First-principles data

A15 trichromium silicide / GGA-PBEsol / enthalpy of formation: -0.4 eV per atom [experimental value: formation enthalpy -140 kJ/mol (298 K)]
ordered PbS0.8Te0.2 (C2/m, #12) / optB88-vdW / theoretical E_gap: 0.6 eV
Ga2Ca2O5 (Ima2, #46) / GGA-PBEsol / a-axis length: 14.50 angstrom / b-axis length: 5.576 angstrom / cell length c: 5.353 angstrom / ρ: 4.598 g/cm³ / avg. NN distance r_NN: 1.971 angstrom / mean interatomic distance between calcium and its 7 nearest neighbouring atoms: 2.438 angstrom
tetrapalladium sulfide (P-42_1c, #114), uniaxially strained by -1% along [110] / GGA-PBEsol / frequency of the lowest Γ-point optical mode (negative values denote imaginary frequencies): 59.86 1/cm
Pb4CdS2Se3 (Imm2, #44) / mBEEF / average volume per atom: 36 Å^3/atom
ZrHf2Mg3O9 (Cmmm, #65) / GGA-PBEsol / theoretical E_gap: 0.9 eV
PtRuO4 (Cmmm, #65), biaxially strained by -2.4% in the (001) plane / SevenNet-0 (machine-learned potential) / average volume per atom: 11 Å^3/atom
ScYC (P2/m, #10), uniaxially strained by +1.6% along [010] / r²SCAN / distance from scandium to the furthest atom in its first coordination sphere: 2.336 angstrom / average lateral strain: -0.376 %
Mo2W (Fd-3m, #227) / r²SCAN / enthalpy of formation: 0.4 eV per atom
Zn2Au3Mo (P4/mmm, #123) / PET-OMat-S (machine-learned potential) / G_Hill: 35.79 GPa / E_Hill: 98.44 GPa / stiffness matrix element C11: 166.1 GPa / stiffness matrix element C12: 117.2 GPa / stiffness matrix element C13: 117.1 GPa / stiffness matrix element C33: 150.8 GPa
Al2In3As4Sb (Imm2, #44) / HSE / average volume per atom: 27 Å^3/atom
Bi2LaO4Br (P4/mmm, #123), +1.6% uniaxial deformation along [100], cell otherwise fixed / r²SCAN / ΔE vs. the undeformed cell: 2.285 meV per atom / σ (uniaxial, tension positive): 2.442 GPa
magnesium boronitride (P4/mmm, #123) / r²SCAN / G_Hill: 58.82 GPa / E_Hill: 152.8 GPa / stiffness matrix element C11: 300.2 GPa / stiffness matrix element C12: 17.68 GPa / stiffness matrix element C13: 53.19 GPa
TiZrGeS6 (P3m1, #156) / HSE06+D3(BJ) / conduction-band effective mass: 0.42 m₀
ScLuSe2O6F2 (Pm, #6) / GGA-PBEsol / conduction-band effective mass: 2.11 m₀
ZrHfGe2O8 (Cm, #8), at 20 GPa / DFT-LDA / theoretical min. direct gap: 4.245 eV
In3GaS4Te2 (Cm) / r²SCAN / mean interatomic distance between gallium and its 4 nearest neighbouring atoms: 2.389 angstrom / mean interatomic distance between indium and its 4 nearest neighbouring atoms: 2.576 angstrom
perovskite lanthanum lutetium oxide, biaxially strained by +2% in the (001) plane / ωB97X / theoretical min. direct gap: 11.34 eV [experimental value: LaLuO3 (Pnma): optical gap 5.6 eV (at an unstated temperature, on a single crystal)]
NaBaIrH6 (F-43m) / revTPSS / enthalpy of formation: -0.5 eV per atom
Sr2CaAg3 (P4/mmm) / HSE (remark: doubtful: it includes the strain energy of another functional's geometry) / enthalpy of formation: -0.2 eV per atom
InGa5P6 (P3m1) / HSE / conduction-band effective mass: 0.20 m₀
Rh2Cr (P6_3/mmc, #194), biaxially strained by -1% in the (11-20) plane / r²SCAN / density of states N(E) averaged over approximately E_F ± 0.2 eV: 0.738 states/eV per atom / ΔE vs. the undeformed cell: 4.797 meV per atom / direction-averaged in-plane stress σ_ip (positive for tension): -5.882 GPa
stannite copper cadmium germanium selenide, biaxially strained by -1.2% in the (001) plane / PBE0+SOC / theoretical min. direct gap: 1.516 eV / ΔE vs. the undeformed cell: 1.569 meV per atom / direction-averaged in-plane stress σ_ip (positive for tension): -0.906 GPa [experimental value: unstrained Cu2CdGeSe4 (tetragonal stannite, I-42m): band gap 1.2 eV (single crystal, 300 K, optical absorption)]
SnCaCu2Se3S (Cm, #8) / MS-PBEl / theoretical E_gap: 0.6 eV
Ir5RhSi4 (C2/m) / optB86b-vdW / density of states N(E) averaged over approximately E_F ± 0.2 eV: 0.225 states/eV per atom
copper indium oxide (R-3m, #166), at the lattice parameters of CuTlO2 / HSE (remark: without LO-TO splitting) / maximum zone-center phonon frequency (no LO-TO splitting): 606 1/cm [experimental value: unstrained CuInO2 (3-layer polytype, R-3m): highest zone-centre phonon 678 cm⁻¹ (powder, Raman)]
Cu2POF5 (Imm2, #44) / GGA-PBEsol / ρ: 3.482 g/cm³ / avg. NN distance r_NN: 1.691 angstrom / a-axis length: 5.929 angstrom / b-axis length: 6.071 angstrom / cell length c: 7.130 angstrom / mean distance between the Cu site and its first-shell neighbors: 1.843 angstrom
Cd4SSe2Te (R3m, #160) / GGA-PBEsol / average volume per atom: 23 Å^3/atom
ScSb3Se2Te4 (R3m, #160) / r²SCAN+D3(BJ) / conduction-band effective mass: 0.16 m₀
Sn8AuAg (C222, #21) / DFT-LDA / density of states N(E) averaged over approximately E_F ± 0.2 eV: 0.465 states/eV per atom
Nb3W (Pm-3n), +1.12% shear strain between [001] and [110] / r²SCAN (remark: without LO-TO splitting) / maximum zone-center phonon frequency (no LO-TO splitting): 252 1/cm
Sr2LiAsO (P4/mmm, #123) / SevenNet-0+D3(BJ) (machine-learned potential) (remark: without LO-TO splitting) / maximum zone-center phonon frequency (no LO-TO splitting): 343 1/cm